Calculated properties

At the r²SCAN level, the (331) surface of ScTaRu2 [Fm-3m] shows a work function φ of 3.92 eV.
According to r²SCAN, the (131) surface of TiTa5C6 [C2/m, #12] has a work function φ of 3.54 eV.
At the r²SCAN level, the (210) surface of Ti4VSi3 [I4/mcm, #140] shows a work function φ of 4.10 eV.
According to LDA, the (21-31) surface of CaGa5 [P6/mmm] has a work function φ of 4.13 eV.
At the r²SCAN level, the (001) surface of tricobalt phosphide (Co3P) [I-4, #82] shows a work function φ of 4.71 eV.
At the r²SCAN level, the (110) surface of Zr4GeN2 [Cmcm] shows a work function φ of 2.76 eV.
According to r2SCAN+rVV10, the (010) surface of Bi3AuSe2 [Cmmm, #65] has a work function φ of 4.53 eV.
According to r2SCAN+rVV10, the (010) surface of Hf2TiN [Immm, #71] has a work function φ of 3.53 eV.
According to r²SCAN, the (110) surface of Zr5RuSb2 [I4/mcm, #140] has a work function φ of 3.90 eV.
At the r²SCAN level, the (310) surface of Ta5C4 [I4/m, #87] shows a work function φ of 3.67 eV.
At the r²SCAN level, the (231) surface of Sr3Au8Sn3 [Pnnm, #58] shows a work function φ of 3.79 eV.
At the r²SCAN level, the (0001) surface of CaYIn [P63/mmc] shows a work function φ of 2.63 eV.
At the r²SCAN level, the (10-12) surface of π-phase Mg3FeAl9Si5 (NM calculation) shows a work function φ of 3.69 eV.
At the r²SCAN level, the (310) surface of Hf2Ni2Pd [P4/mbm, #127] (NM calculation) shows a work function φ of 4.26 eV.
At the r²SCAN level, the (10-11) surface of Sr2Rh3Sn [R-3m, #166] shows a work function φ of 2.42 eV.
Experimentally, FeSn (hexagonal kagome (alternating Fe3Sn and Sn2 layers), P6/mmm) has a work function of 4.1 eV (film, (0001) face, secondary electron cut-off photoemission). According to r²SCAN, the (0001) surface of kagome FeSn [P6/mmm] has a work function φ of 4.68 eV.